{"compound": "hexagonal In1 Sb1 Sn1", "space_group": "P6₃mc, no. 186", "system": "+2.4% uniaxial strain along [0001]", "method": "mBEEF", "volume per atom [Å³ per atom]": 29.5}
{"compound": "orthorhombic B3 P2 Sb1", "space_group": "Imm2, no. 44", "method": "PET-OMat-S (machine-learned potential)", "volume per atom [Å³ per atom]": 13.6}
{"compound": "monoclinic Cd2 K2 Po2 S1", "space_group": "C2/m, no. 12", "method": "GGA-PBEsol", "volume per atom [Å³ per atom]": 33.9}
{"compound": "rhombohedral Cd1 Hg1 Te4 Zn2", "space_group": "R3m, no. 160", "method": "r²SCAN", "volume per atom [Å³ per atom]": 31.9}
{"compound": "rhombohedral Br1 F1 I1 Sc1", "space_group": "R3m, no. 160", "method": "vdW-DF-cx", "volume per atom [Å³ per atom]": 22.9}
{"compound": "trigonal In1 Li1 P1", "space_group": "P3̄m1, no. 164", "method": "PBEsol+D3(BJ)", "volume per atom [Å³ per atom]": 19.8}
{"compound": "orthorhombic Co1 La1", "space_group": "Cmcm, no. 63", "method": "MACE-MPA-0 (machine-learned potential)", "volume per atom [Å³ per atom]": 22.4}
{"compound": "NiAs-type MgTe", "space_group": "P6₃/mmc, no. 194", "system": "-1.5% biaxial strain in the (11-20) plane", "measured": "unstrained MgTe (P63mc): volume = 33.00 Å³/atom (diffraction)", "method": "DFT-LDA", "volume per atom [Å³ per atom]": 25.2}
{"compound": "tetragonal B2 Ti2 V1", "space_group": "P4/mbm, no. 127", "method": "GGA-PBEsol", "volume per atom [Å³ per atom]": 10.8}
{"compound": "trigonal Cd1 K1 Li1 S2", "space_group": "P3m1, no. 156", "method": "TM", "volume per atom [Å³ per atom]": 22.8}
{"compound": "rhombohedral Ba1 I6 Rb2 Sr1", "space_group": "R3, no. 146", "method": "MACE-MPA-0 (machine-learned potential)", "volume per atom [Å³ per atom]": 54.2}
{"compound": "tetragonal Ga1 K1 S4 Sn1", "space_group": "I4̄, no. 82", "system": "+0.75% biaxial strain in the (001) plane", "method": "rev-vdW-DF2", "volume per atom [Å³ per atom]": 28.3}
{"compound": "tetragonal As1 Br1 Mg1 Sr1", "space_group": "P4/nmm, no. 129", "method": "optB88-vdW", "volume per atom [Å³ per atom]": 27.3}
{"compound": "W2Mo", "space_group": "Fmmm", "method": "PET-OMat-S (machine-learned potential)", "volume per atom [Å³ per atom]": 16.0}
{"compound": "orthorhombic Li7 Na1 O4", "space_group": "Imm2, no. 44", "method": "HISS", "volume per atom [Å³ per atom]": 10.0}
{"compound": "tetragonal Be4 Cd1 S5", "space_group": "I4̄m2, no. 119", "method": "PET-OMAD-S (machine-learned potential)", "volume per atom [Å³ per atom]": 15.9}